Computed values

rhodium silicide [Pnma], isolated [100] nanowire with a diameter of 0.43 nm, made, 6 atoms per repeat, as Rh3Si3, 300 K, current along the wire
functional: RPBE on rescaled r2SCAN geometries
remark: not checked against measurements; partly reconstructed from the ideal cut
ballistic conductance (Fermi level shifted by -0.2 eV): 0.971 G₀
ballistic conductance (Fermi level shifted by -0.1 eV): 0.993 G₀
ballistic conductance (Fermi level shifted by +0.1 eV): 0.999 G₀
ballistic conductance (Fermi level shifted by +0.2 eV): 0.974 G₀

amorphous phase of In-Ga-Zn-O with 2:1:2 cation stoichiometry, O atom (of those within 4 Å) whose 1s level changes most at an O vacancy (charge 0)
functional: HSE06 on r2SCAN geometries
remark: such values missed their lab check; a learned potential made the glass; some sites may ionize in a larger cell
size of the quadrupole coupling C_Q of ¹⁷O (mean over 16 sites): 3.54 MHz
size of the quadrupole coupling C_Q of ¹⁷O (lowest of 16 sites): 0.68 MHz
size of the quadrupole coupling C_Q of ¹⁷O (highest of 16 sites): 5.45 MHz
scatter (1σ) of the size of the quadrupole coupling C_Q of ¹⁷O (over 16 sites): 1.39 MHz
size of the quadrupole coupling C_Q of ¹⁷O (mean over the 4 sites where it's bonded to 2 Ga and 1 Zn): 4.56 MHz
size of the quadrupole coupling C_Q of ¹⁷O (mean over the 4 sites where it's bonded to 2 In and 2 Zn): 3.06 MHz

silicon, Sc on a lattice site, charge 0, spin 1/2, about Cs symmetry, nucleus: Si with 4 Si at 2.35 to 2.36 Å, 7.19 Å from the atom with the most spin
functional: PBEsol on HSE06 geometries
remark: sensitive to the k-mesh; the isotropic part lacks core polarization
isotropic ²⁹Si hyperfine coupling a: -3.04 MHz
axial ²⁹Si hyperfine coupling b (A∥ = a + 2b): -1.29 MHz

clean (110)-oriented RuAl surface, C atom (bonded to 3 H and Pt, and to 2 Ru of the surface) of intact adsorbed Pt(MeCp)Me3, coverage 1.00 per nm²
functional: r2SCAN ΔSCF on r2SCAN+rVV10 geometries
remark: its lab check passed, but had no case like this; partly dissociated, with a bond stretched by over 18%; at best metastable, as a reacted form is lower
core-level C 1s binding energy (from the Fermi level, calibrated to one measured line): 284.22 eV

fragmentation of gas-phase GeCl(OH)<sub>3</sub>⁺ to OH⁺ and neutral GeCl(OH)<sub>2</sub>
functional: ωB97M-V//ωB97X-D3(BJ)
remark: not checked against measurements
dissociation energy at 0 K: 6.26 eV

nickel monoaluminide [Pm-3m], in biaxial tension in (100), equal strains in the plane, free along its normal
functional: DFT (r2SCAN)
remark: past the first instability in r2SCAN
mean in-plane true stress (at 8% biaxial strain): 15.7 GPa
mean in-plane true stress (at 10% biaxial strain): 19.2 GPa
mean in-plane true stress (at 12% biaxial strain): 22.4 GPa
mean in-plane true stress (at 14% biaxial strain): 25.1 GPa
mean in-plane true stress (at 16% biaxial strain): 27.3 GPa
mean in-plane true stress (at 18% biaxial strain): 28.9 GPa

C atom adsorbed on Rh(111) at a N precoverage of 6.0 nm⁻², 1.01 nm² cell
functional: optB88-vdW//rev-vdW-DF2
remark: the same calculation in rev-vdW-DF2 missed its lab check on clean surfaces; the layer has a lower arrangement that the search missed
formation energy (against CH4(g) and H2(g)): 2.28 eV
change in adsorption energy from the clean surface (positive if weaker): 0.81 eV

bare Pt(111), bis(dimethylamino)dimethylsilane adsorbed, 1.07 nm² cell
functional: transition-state theory on r2SCAN+rVV10
remark: its electronic state is in doubt
Arrhenius activation energy of molecular desorption (250 °C): 1.99 eV
log10 of the prefactor of molecular desorption in s⁻¹ (250 °C): 20.8
log10 of the rate constant of molecular desorption in s⁻¹ (150 °C): -2.9
log10 of the rate constant of molecular desorption in s⁻¹ (250 °C): 1.6
log10 of the rate constant of molecular desorption in s⁻¹ (350 °C): 4.7
log10 of the rate constant of molecular desorption in s⁻¹ (450 °C): 6.9

amorphous InGaZnO<sub>4</sub> (a-InGaZnO<sub>4</sub>), O atom (bonded to 2 In, 1 Ga and 1 Zn; 3.99 Å from the defect) at interstitial H (charge -1; as a hydroxyl; nearest metals Zn at 2.2 Å, Zn at 2.4 Å, In at 2.8 Å, Ga at 2.9 Å and Zn at 3.1 Å)
functional: HSE06 on r2SCAN geometries
remark: such values missed their lab check; a learned potential made the glass; metals trap two of the electrons, and in HSE06 such forms are almost never as stable as charge +1; includes a lasting rearrangement of the glass
quadrupole coupling C_Q of ¹⁷O: -3.08 MHz

α-cristobalite SiO<sub>2</sub>(101) surface with a coverage of 4.9 F/nm², etch step (*O)2SiF2 + HF(g) + HF(g) → (*O)SiF3 + *OH + HF(g) (HF breaking the Si-O back bond, with a second HF as the proton's relay; once the site has reacted with 1 HF), 1.63 nm² cell
functional: HSE06-D3(BJ)//r2SCAN+rVV10 with a CCSD(T) cluster correction
remark: not checked against measurements; a better way to the gas may need less
desorption energy of the gaseous product: 0.21 eV

polar Pca2₁ ZrO<sub>2</sub> containing Ca on 3.12% of cation sites together with compensating O-site vacancies on 1.56% of O sites, clamped to the polar phase's (001) plane at +1% biaxial strain, in its own lowest orientation, one quasi-random Zr31CaO63 cell
functional: DFT (r2SCAN)
remark: not checked against measurements
shortest edge of the pseudocubic cell: 5.055 Å
middle edge of the pseudocubic cell: 5.127 Å
longest edge of the pseudocubic cell: 5.341 Å

amorphous Al2O3 on amorphous SiO2, O atom (bonded to 2 Si at 1.61 to 1.62 Å with an angle of 150°; 2.3 Å from the defect's centre; 6.5 Å into the amorphous SiO2 from the interface) at an O vacancy (charge +1; spin moment 1 μB; 5.9 Å into the amorphous SiO2 from the interface) in a stack
functional: r2SCAN ΔSCF on HSE06 geometries
remark: atoms' shifts narrowly missed their lab check; one small model of the interface; the mean of any spin-split line
core-level O 1s binding-energy shift (relative to the same atom without the defect): 0.73 eV

free-standing (110) slab of tetragonal (P42/nmc) ZrO<sub>2</sub> with 2 cation layers, indexed on a 3.6 × 3.6 × 5.2 Å cell, with 2 H2O taken up on each face per 26 Å² cell
functional: one-shot HSE06 on r2SCAN+rVV10 orbitals and geometries
remark: the same calculation in r2SCAN+rVV10 missed its lab check; the bare film was held to its symmetry
energy change from the bare film (per H2O taken up, negative if favorable): -2.247 eV

fluorinated α-Al<sub>2</sub>O<sub>3</sub> (0001) surface with an F coverage of 15.3 nm⁻², reaction Al* + 3 F* + HCl(g) → Al vacancy + AlF2Cl(g) + HF(g) at a top Al atom (originally bonded to 3 O and 3 F), 1.37 nm² cell
functional: r2SCAN+rVV10
remark: this method missed its lab check on which materials etch
overall reaction energy per atom removed: 5.07 eV

a free-standing (-111) film of 6 cation layers cut from monoclinic (P21/c) ZrO2, bare, doped with 2 Gd for Zr and 1 O vacancy per 44 Å² cell, dopants in the outermost cation layer
functional: r2SCAN+rVV10
remark: not checked against measurements; the k-mesh can miss a band edge; 4f levels left out
ionisation energy (face near the dopants): 5.77 eV
ionisation energy (far face): 6.85 eV
electron affinity (face near the dopants): 1.88 eV
electron affinity (far face): 2.96 eV
theoretical band gap (counting any surface states): 3.9 eV

gas-phase reaction GeH3(NHtBu) → GeH3(NH2) + Me2C=CH2
functional: transition-state theory on ωB97M(2)//PBE0-D3(BJ)
remark: not checked against measurements
log10 of the high-pressure rate constant in s⁻¹ (200 °C): -18.3
log10 of the high-pressure rate constant in s⁻¹ (300 °C): -12.8
log10 of the high-pressure rate constant in s⁻¹ (400 °C): -8.9

clean CoSi<sub>2</sub>(111) surface with Si–Co–Si trilayer termination, Cl atom (bonded to S; one of 2 alike) of intact adsorbed SOCl2, coverage 0.91 per nm²
functional: r2SCAN ΔSCF on r2SCAN+rVV10 geometries
remark: not checked against measurements; at best metastable, as a reacted form is lower
core-level Cl 2p3/2 binding-energy shift (relative to Cl bonded to S in gaseous SOCl2, after adding the adsorbate-free surface's work function): -3.31 eV
initial-state part of the Cl 2p3/2 shift (relative to Cl bonded to S in gaseous SOCl2, after adding the adsorbate-free surface's work function): -0.32 eV
final-state (screening) part of the Cl 2p3/2 shift (relative to Cl bonded to S in gaseous SOCl2, after adding the adsorbate-free surface's work function): -2.99 eV

deposition of NbSi<sub>2</sub>(s) from NbI<sub>5</sub>(g) and 13/4 Si<sub>3</sub>H<sub>8</sub>(g), releasing 5/2 SiH<sub>2</sub>I<sub>2</sub>(g) and 21/4 SiH<sub>4</sub>(g)
functional: optB88-vdW//rev-vdW-DF2
remark: this method missed its lab check, putting depositions too far uphill
electronic reaction energy: -2.05 eV
reaction free energy with each gas at 1 bar (200 °C): -3.76 eV
reaction free energy with each gas at 1 bar (300 °C): -4.07 eV
reaction free energy with each gas at 1 bar (400 °C): -4.37 eV

monoclinic gallium(III) oxide, Cu-for-Ga substitution, octahedral Ga site, neutral, 2 unpaired electrons, 1e20 defects/cm³, averaged over directions
functional: PBEsol (partly with r2SCAN force constants) + T-matrix and Boltzmann transport
remark: the same calculation in r2SCAN missed its lab check; leaves out scattering by the defect's spin or reorientation
lattice thermal conductivity at 300 K (with only the defect's mass change): 17.0 W/(m K)
lattice thermal conductivity at 300 K (with only the defect's force-constant change): 16.5 W/(m K)

amorphous phase of In-Ga-Zn-O with 1:2:1 cation stoichiometry, Ga atom (bonded to 5 O; 3.70 Å from the defect) at an O vacancy holding one H (charge -1; as H on metal; the missing O was bonded to 1 Ga and 3 Zn; nearest metals Zn at 1.7 Å, Zn at 1.8 Å, Zn at 2.3 Å, Ga at 2.8 Å and In at 3.5 Å)
functional: DFT (r2SCAN)
remark: not checked against measurements; a learned potential made the glass; metals trap two of the electrons, and in HSE06 such forms are almost never as stable as charge +1; without the cell's charged background, about 0.2 eV higher per unit of positive charge; with the core hole its sign may differ
initial-state Ga 1s binding-energy shift (relative to its element's mean in the defect-free film): -0.44 eV
initial-state Ga 1s binding-energy shift (relative to the same atom without the defect): -0.15 eV

In-Zn-O in the amorphous phase (In:Zn at. ratio 5:1), In atom (bonded to 6 O at 2.15 to 2.25 Å), defect-free, quenched sample 2
functional: DFT (r2SCAN)
remark: such values missed their lab check, which had only other elements; a learned potential made the glass
quadrupole coupling C_Q of ¹¹⁵In: 123 MHz
field-gradient asymmetry η: 0.18

gas-phase dissociative ionization e⁻ + tmeda → CH3NCH2CH2N(CH3)2 + CH3⁺ + 2 e⁻, parent molecule: tetramethylethylenediamine
functional: ωB97M-V//ωB97X-D3(BJ)
thermochemical threshold energy at 0 K: 12.99 eV

gas-phase reaction SnMe3(hfac) → SnMe3 + hfac, hfac: hexafluoroacetylacetonato
functional: PBE0-D3(BJ)
remark: not checked against measurements
bond dissociation enthalpy at 298 K: 345.4 kJ/mol
reaction entropy at 298 K and 1 bar: 194 J/(mol K)

organosilica glass (SiCOH) with Si:CH3 = 3:2 (model composition Si<sub>27</sub>C<sub>18</sub>O<sub>45</sub>H<sub>54</sub>), reaction Si-CH3 + HCl → Si-Cl + CH4 of one molecule with one Si-CH3 bond, at one 1.85 Å bond picked as typical, with the attacked Si bonded to 3 O and 1 C, and the leaving C to 3 H and 1 Si at angles of 108°, 112° and 113° to the bond
functional: r2SCAN on r2SCAN+rVV10 geometries
remark: barely checked against measurements; the glass is a bond-switching model; probably about 0.2 eV too low, to judge by coupled cluster on molecules
transition-state energy (relative to the free gas and the empty glass): 1.86 eV
activation barrier (from the molecule's lowest state beside the bond): 2.03 eV

InAl<sub>7</sub>N<sub>8</sub> [Cm], La-for-Al substitution, an ordered alloy, on the 2a site with 4 N neighbours at a mean 1.91 Å
functional: hybrid DFT (HSE06)
zero phonon line (electron capture at charge +1): 4.19 eV
relaxation energy (electron capture at charge +1): 0.66 eV
mean phonon energy (electron capture at charge +1): 66 meV
lower bound on the Huang Rhys factor (electron capture at charge +1): 9.9
classical barrier to nonradiative capture (electron capture at charge +1): 4.76 eV
emission peak if radiative (electron capture at charge +1): 3.53 eV

a Si dangling bond (backed by three C) with added F near the interface of SiO2 on 4H-SiC(11-20), 0.8 Å into the 4H-SiC from interface 1
functional: HISS
remark: one site in one model; the site was built around H, so may be tight; a lower structure may be missing; not checked against measurements
binding energy (positive if bound) relative to a free F atom (charge +1 before and after): 5.41 eV
binding energy (positive if bound) relative to a free F atom (charge 0 before and after): 6.43 eV
binding energy (positive if bound) relative to a free F atom (Fermi level at the VBM of 4H-SiC): 5.67 eV
binding energy (positive if bound) relative to a free F atom (Fermi level at mid-gap of 4H-SiC): 6.42 eV
binding energy (positive if bound) relative to a free F atom (Fermi level at the CBM of 4H-SiC): 6.08 eV

amorphous In-Ga oxide (In:Ga = 2:1), O atom (bonded to 2 In and 1 Ga; to 3 In and 1 Ga without the defect; 1.49 Å from the defect) at interstitial H (charge -1; as a hydroxyl; nearest metals Ga at 2.4 Å, In at 2.5 Å, Ga at 2.6 Å, In at 2.6 Å and In at 2.7 Å)
functional: DFT (r2SCAN)
remark: not checked against measurements; a learned potential made the glass; metals trap two of the electrons, and in HSE06 such forms are almost never as stable as charge +1; without the cell's charged background, about 0.2 eV higher per unit of positive charge; with the core hole its sign may differ
initial-state O 1s binding-energy shift (relative to its element's mean in the defect-free film): -0.17 eV
initial-state O 1s binding-energy shift (relative to the same atom without the defect): -0.23 eV

(111) iridium monosilicide surface [Pnma], outer planes as cut: Si/Ir/Si2/Ir at depths of 0.0/0.2/0.3/0.5 Å, axes: 5.6 × 3.3 × 6.3 Å
functional: optB88-vdW//rev-vdW-DF2
remark: not checked against measurements
work function: 4.8 eV
expt.: IrSi (Pnma): work function = 5.08 eV (photoemission in UHV)

anatase TiO2 with 2 N for O and 1 O vacancy in 16 formula units, lowest arrangement found, stress-free, space group Pm, the ideal anatase cell's axes a ≤ b
functional: r2SCAN+rVV10
remark: not checked against measurements
lattice constant a: 3.755 Å
lattice constant b: 3.790 Å
lattice constant c: 9.690 Å
volume per formula unit: 34.47 Å³
largest deviation of a cell angle from 90°: 0.1 degrees

zinc(II) oxide, Rh-for-Zn substitution, net spin 2 μB at charge +1 and 3 μB at charge 0
functional: HISS + one-dimensional multiphonon theory with HSE06 coupling
remark: a lower electronic state was found; one vibration describes it poorly; other routes probably dominate; such values missed their lab check badly, and real capture can be far faster
direct multiphonon capture cross-section at 300 K (electron capture at charge +1): 3.9e-15 cm²

ScOs<sub>2</sub> [P6<sub>3</sub>/mmc]
functional: RPBE
remark: not checked against measurements
squared Drude plasma energy (along a): 9.22 eV²
squared Drude plasma energy (along c): 28.5 eV²

SiCl<sub>2</sub>CH<sub>3</sub> adsorbed on the Ni/Si-terminated NiSi(111) surface
functional: rev-vdW-DF2
remark: this method missed its lab check
formation energy (against CH4(g), SiH4(g), HCl(g) and H2(g)): -2.63 eV